According to DD-r2SCANH with spin-orbit coupling, rhombohedral ordered ZnSe0.8S0.2 (space group R3m) has a calculated band gap of 2.79 eV. Experiment gives ZnSe0.8S0.2 (P63mc) a band gap of 2.84 eV (nanostructure, UV-vis absorption edge). According to r2SCAN meta-GGA, monoclinic lithium oxalate (space group P21/c) has a calculated band gap of 4.00 eV. At the r2SCAN meta-GGA level, Pt7In3 (space group C2/m) shows a calculated band gap of 0.00 eV. At the r2SCAN+rVV10 level, Hf7SiO16 (space group P1) shows a calculated band gap of 4.94 eV. According to r2SCAN+rVV10, 1T-molybdenum disulfide has a calculated band gap of 0.00 eV. According to HSE06 hybrid DFT, Au2SnF8 (space group C2/m) has a calculated band gap of 2.82 eV. At the r2SCAN meta-GGA level, orthorhombic Cs2KAuGe4 (space group Pmmn) shows a calculated band gap of 0.84 eV. According to HSE06 hybrid DFT, rhombohedral CaMnSe2 (space group R-3m) has a calculated band gap of 2.68 eV. At the HSE06 hybrid DFT level, monoclinic Ba2Bi2O5 (space group P21/m) shows a calculated band gap of 3.27 eV. At the r2SCAN meta-GGA level, palmierite-type strontium orthovanadate shows a calculated band gap of 4.10 eV. In experiments on it, the band gap is 3.45 eV (powder, 295 K, UV-visible diffuse reflectance). At the DD-r2SCANH with spin-orbit coupling level, tetragonal LuBiO4 (space group P4/nbm) shows a calculated band gap of 2.69 eV. According to r2SCAN meta-GGA, orthorhombic Sr2FeO3 (space group Immm) has a calculated band gap of 1.08 eV. At the G0W0 with spin-orbit coupling level, monoclinic Pb3(BO3)2 (space group C2/m) shows a calculated band gap of 4.21 eV. At the an optimally tuned hybrid with spin-orbit coupling level, monoclinic CuTeSeCl (space group P21/c) shows a calculated band gap of 1.92 eV. At the evGW0 level, monoclinic Zn4Ti5SnO16 (space group Cm) shows a calculated band gap of 5.03 eV. According to HSE06 hybrid DFT, orthorhombic AgAlP2S6 (space group Fdd2) has a calculated band gap of 3.14 eV. At the HSE06 hybrid DFT level, monoclinic Ba2ZnO3 (space group C2/c) shows a calculated band gap of 4.48 eV. At the HSE06 hybrid DFT level, Ba3SnO4 (space group Pmn21) shows a calculated band gap of 2.89 eV. At the r2SCAN meta-GGA level, tetragonal TiPd2 (space group I4/mmm) shows a calculated band gap of 0.00 eV. According to r2SCAN+rVV10, cubic AuGeTe (space group P213) has a calculated band gap of 0.00 eV. At the r2SCAN meta-GGA level, tetragonal CuCd2GaS4 (space group I-42m) shows a calculated band gap of 0.98 eV. At the HSE06 hybrid DFT level, orthorhombic GdClF2 (space group Cmcm) shows a calculated band gap of 6.43 eV. According to r2SCAN meta-GGA, Cs2Cd2O3 (space group P21/c) has a calculated band gap of 1.20 eV. At the r2SCANh level, monoclinic Bi16Zr7GeO40 (space group Cm) shows a calculated band gap of 2.55 eV. According to HSE06 hybrid DFT, orthorhombic NaBi3O4I2 (space group Amm2) has a calculated band gap of 2.67 eV. According to DD-r2SCANH with spin-orbit coupling, rhombohedral Sc3GaO6 (space group R-3) has a calculated band gap of 7.30 eV. At the HSE06 hybrid DFT level, monoclinic Pb4Bi2Se7 (space group C2/m) shows a calculated band gap of 0.52 eV. At the HSE06 hybrid DFT level, tetragonal Cs4InI5 (space group I4) shows a calculated band gap of 3.67 eV. At the G0W0 with spin-orbit coupling level, monoclinic CdSe2O5 (space group C2/c) shows a calculated band gap of 5.43 eV. At the r2SCAN meta-GGA level, tetragonal Mg4Au3Ge (space group P4/mmm) shows a calculated band gap of 0.00 eV. According to HSE06 hybrid DFT, Ga2Ge2O7 (space group P21/c) has a calculated band gap of 4.56 eV. At the r2SCAN meta-GGA level, triclinic Ti53AlC27N27 (space group P1) shows a calculated band gap of 0.00 eV.